DFT results

formula  symmetry  case  experimental value  functional  remark  result
RuPd2NiSi4  Pm  -1.2% uniaxial strain along [100]  -  MACE-MPA-0 (machine-learned potential)  -  average volume per atom 13.8 Å3/atom
TiNb  Pmm2  -  -  DFT (PBEsol)  -  average volume per atom 17.1 Å3/atom
In2NAs  #31  -  -  DFT (r2SCAN)  -  formation energy -0.07 eV atom⁻¹
CdZnSe2  #115  -  CdZnSe2 (alloy, F-43m): band gap 2.1 eV (experimental value quoted from Adachi's 2009 compilation)  DFT (PBE)  -  calculated smallest direct gap 0.679 eV
TiTaNbCo9  #99  +2.4% equibiaxial strain in (001)  -  DFT (PBEsol)  -  average volume per atom 11.6 Å3/atom
Cu2Cd2N  #123  -  -  DFT (PBEsol)  doubtful: it relaxed to a cell whose proportions differ from the given one's by over 8%  average volume per atom 14.8 Å3/atom
RuNiAl2  #123  -  -  DFT (r2SCAN)  -  average volume per atom 12.6 Å3/atom
Sn2Ge7C3  #156  -  -  MACE-MPA-0 (machine-learned potential)  -  elastic constant C44 11.32 GPa; Hill-averaged Poisson ratio 0.368; longitudinal wave velocity of the polycrystalline aggregate 3.672 km s⁻¹; speed of sound (shear waves, polycrystal) 1.677 km s⁻¹; Θ_D (elastic) 209.9 K
Cd5STe4  R3m  on the lattice of Hg5STe4  -  DFT (PBE)  -  calculated smallest direct gap 0.242 eV
AgCrS2  R3m  +1% biaxial strain in the (0001) plane  unstrained AgCrS2 (R3m): volume 17.93 Å³/atom (4 K, diffraction)  DFT (PBEsol)  -  average volume per atom 17.6 Å3/atom
W4S7Se  #6  -2.4% equibiaxial strain in (001)  -  rVV10  -  calculated smallest direct gap 1.174 eV
Pt2SiGe  Pmc21  +0.5% biaxial strain in the (001) plane  -  DFT (PBE)  -  average DOS within approximately ±0.2 eV of the Fermi level 0.249 states/eV per atom; strain energy 0.486 meV atom⁻¹; mean in-plane normal stress in the tension-positive convention 1.121 GPa
B2 ScRu  Pm-3m  at 8 GPa  -  DFT (PBE)  without LO-TO splitting  top zone-centre optical mode 228 1/cm
Mo3Co3B  #227  -  -  DFT (PBE)  -  formation energy -0.03 eV atom⁻¹
FeO4  C2/c  -  -  r²SCAN+rVV10  -  CBM effective mass 1.88 m0
Pb2ZrTiO6  #99  -  -  DFT (LDA)  -  formation energy -2.82 eV atom⁻¹
Al3NP2  #21  -  -  DFT (PBEsol)  -  lattice parameter along the a axis 5.093 Å; length of lattice vector b 15.17 Å; unit-cell parameter c 5.108 Å; mass density 2.641 g/cm³; mean nearest-neighbour (NN) spacing 2.094 Å; shortest P–X distance (X in the first shell) 2.300 Å
Al2B3N2P3  Cm  +3% uniaxial strain along [010]  -  MACE-MPA-0 (machine-learned potential)  -  average volume per atom 12.5 Å3/atom
Li3Ag3Sn2  #25  +2% equibiaxial strain in (001)  -  PET-OMAD-S (machine-learned potential)  -  average volume per atom 17.7 Å3/atom
rock-salt RbBr  Fm-3m  -  band gap 7.5 eV (at an uncertain temperature)  PW91+SOC  -  calculated smallest direct gap 4.144 eV
LiScO2  #92  -  -  MACE-MPA-0 (machine-learned potential)  -  bulk modulus B 53 GPa
Sr2TiSnO6  Fm-3m  -  -  DFT (PBE)  doubtful: the result may have an error that comes from the set-up or the analysis  CBM effective mass 3.06 m0
InGaAl2P4  #38  -  -  TPSS  -  average volume per atom 22.0 Å3/atom
SiSn  #186  -  -  DFT (PBE)  doubtful: the gap is so narrow that the bands may be crossed or inverted  calculated electronic band gap 0.11 eV